DFT results

When SrMgAg2Ga2 (P-3m1) is calculated with HSE06, the volume is 22 Å³/atom. We ran LCBOP (force field) on diamond (carbon) (under biaxial strain of -3% in the (110) plane) and found that its volume is 5 Å³/atom. Measurements on unstrained C (Fd-3m) find a volume of 5.67 Å³/atom (303 K, diffraction). When θ-Al2Cu (I4/mcm) is calculated with PBEsol, the volume is 14 Å³/atom. As measured, it has a volume of 14.96 Å³/atom (diffraction). We ran r2SCAN on LiZrIrSi (F-43m) and found that its volume is 15 Å³/atom. When Zn2ScAl3O8 (R-3m) is calculated with LDA, the volume is 10 Å³/atom. We ran r2SCAN on ScRh2CuB (P4/mmm) and found that its volume is 13 Å³/atom. When barium hexafluorosilicate (Fm-3m) is calculated with r2SCAN, the volume is 20 Å³/atom. In the lab, BaSiF6 (R-3m) shows a volume of 13.08 Å³/atom (diffraction). We ran PBEsol on Y2AuZn (Pm) and found that its volume is 23 Å³/atom.